First-principles data

* monoclinic Zr7CN8 (space group C2/m): DFT-r2SCAN bulk modulus 200 GPa
* triclinic AlVO3 (space group P-1): r2SCAN+U bulk modulus 189 GPa
* LiV8O12 (space group Cc): r2SCAN+U bulk modulus 164 GPa
* Hf2Si (space group Fddd): DFT-r2SCAN bulk modulus 147 GPa
* Co3Ni3C (space group P-31m): DFT-r2SCAN bulk modulus 205 GPa
* tetragonal MgVSiO4 (space group P4122): DFT-r2SCAN bulk modulus 197 GPa
* orthorhombic Li2MnGeO4 (space group Pmn21): r2SCAN+U bulk modulus 88 GPa
* hexagonal Bi2O3 (space group P63): DFT-r2SCAN bulk modulus 10 GPa [measured: Bi2O3 (alpha, monoclinic, P21/c): bulk modulus 85.4 GPa (powder, 300 K, high-pressure synchrotron XRD)]
* monoclinic Tl3LuCd4Zn6Mn2Sc2S18 (space group P2/m): DFT-r2SCAN bulk modulus 62 GPa
* Mn4NiRhAlGe (space group Pmm2): DFT-r2SCAN bulk modulus 116 GPa
* trigonal HgAsO3 (space group P-31m): r2SCAN+rVV10 bulk modulus 106 GPa
* cubic Mn3O2(OH)2 (space group I213): r2SCAN+U bulk modulus 66 GPa
* orthorhombic W3Be4B4 (space group Immm): DFT-r2SCAN bulk modulus 267 GPa
* Cu2ScAlCr8S16 (space group P-4m2): DFT-r2SCAN bulk modulus 95 GPa
* cubic Na3Mg2Mo3O8 (space group I213): r2SCAN+U bulk modulus 133 GPa
* monoclinic P2O5 (space group C2/m): r2SCAN+rVV10 bulk modulus 38 GPa [measured: P2O5 (amorphous): bulk modulus 24.8 GPa (293 K)]